First-principles data

compound & symmetry & functional & volume [Å³/atom] & expt. \\
\hline
NiPd₄O₅ (nickel palladium oxide) & Cccm & r²SCAN+U & 12.2 & - \\
rocksalt GaTe & - & r²SCAN+rVV10 & 24.7 & GaTe (C2/m): volume = 29.94 Å³/atom (diffraction) \\